According to optB88-vdW, TiPtSSe3 [P3m1, no. 156] has a volume of 22.0 Å³ per atom. According to PET-OMat-S (machine-learned potential), Sr2CdP2 [P3m1, no. 156] has a volume of 29.0 Å³ per atom. According to PET-OMAD-S (machine-learned potential), Ti2TaNbCu8 [C2/m] (-2% biaxial strain in the (010) plane) has a lowest optical phonon at the zone centre (negative if imaginary) of 77.91 cm⁻¹. At the PET-OMAD-S (machine-learned potential) level, ordered GaAs0.5Sb0.5 [P3m1, no. 156] (pressurized to 6 GPa) shows a lowest optical phonon at the zone centre (negative if imaginary) of 26.49 cm⁻¹. At the r²SCAN+rVV10 level, bismuth tellurobromide (BiTeBr) [P6_3mc, no. 186] shows a volume of 35.2 Å³ per atom. At the PBEsol level, CuInAg [P2_1/m, no. 11] (remark: without LO-TO splitting) shows a top optical phonon of 177 cm⁻¹. At the TPSS level, Y6Ge3Se2S [C2/m, no. 12] shows a density of states within about 0.4 eV of the Fermi level of 0.269 states/eV per atom. According to DD-PBE0, RbLiTeO4 [I-4] has a computed smallest direct gap of 7.290 eV. According to r2SCAN, Be2ZnHgS4 [P-42m] (+1% biaxial strain in the (001) plane, other dimensions held) has a mean distance to the nearest neighbour of 2.239 Å, a shortest distance from Zn to its first shell of neighbours of 2.361 Å and a longest distance from Zn to its first shell of neighbours of 2.361 Å. At the TASK level, BeMgSn2P4 [I-42m, no. 121] shows a hole mass (harmonic mean over directions) of 0.294 m_e. According to PBEsol on HSE06 bands+SOC, LiHfPdGa [F-43m, no. 216] has an electron mobility at 300 K (mean over directions) of 56.37 cm²/(V s) and a hole mobility at 300 K (mean over directions) of 175.4 cm²/(V s). According to PET-MAD-S 1.6 (machine-learned potential), SrY2F8 [C2/m, no. 12] (remark: without LO-TO splitting) has a top optical phonon of 457 cm⁻¹. At the PBEsol level, RuIn3 [P4_2/mnm, no. 136] (under biaxial strain of +2% in the (110) plane) (remark: without LO-TO splitting) shows a top optical phonon of 256 cm⁻¹. At the B1WC level, Rb2LiRhF6 [Fm-3m] (remark: without LO-TO splitting) shows a top optical phonon of 543 cm⁻¹. At the LDA level, BiO2 [C2/c] shows a volume of 13.9 Å³ per atom. When it is measured, the volume is 13.98 Å³/atom (diffraction). At the PBEsol on HSE06 bands+SOC level, ZnHfN2 [I-42d] shows an electron mobility at 300 K (mean over directions) of 196.5 cm²/(V s), an electron mobility at 300 K (in the basal plane) of 197.7 cm²/(V s), an electron mobility at 300 K (along c) of 194.0 cm²/(V s), a hole mobility at 300 K (mean over directions) of 23.64 cm²/(V s), a hole mobility at 300 K (in the basal plane) of 22.70 cm²/(V s) and a hole mobility at 300 K (along c) of 25.52 cm²/(V s). According to PET-OMat-S (machine-learned potential), MgMo2Si2 [P4/mbm] has a volume of 14.8 Å³ per atom. According to HSE06, rubidium azide (RbN3) [P4/mmm, no. 123] (keeping the KN3 lattice) has a mean distance to the nearest neighbour of 1.628 Å and a mean distance from the Rb site to its 8 nearest neighbours of 2.995 Å. At the LDA level, Zr5MoN6 [P-3m1, no. 164] shows a density of states within about 0.4 eV of the Fermi level of 0.446 states/eV per atom. According to revTPSS, ZrTiIr [Imma, no. 74] has a computed band gap of 0.00 eV. At the B1WC level, Rb2AgRhF6 [Fm-3m] shows a computed smallest direct gap of 3.396 eV. At the HSE06 level, BiSeO [I4/mmm, no. 139] shows a volume of 20.5 Å³ per atom. According to TPSS, TaMo5 [P-3m1, no. 164] has a volume of 16.0 Å³ per atom. According to r2SCAN, RbYSTe [R3m, no. 160] has a computed band gap of 1.67 eV.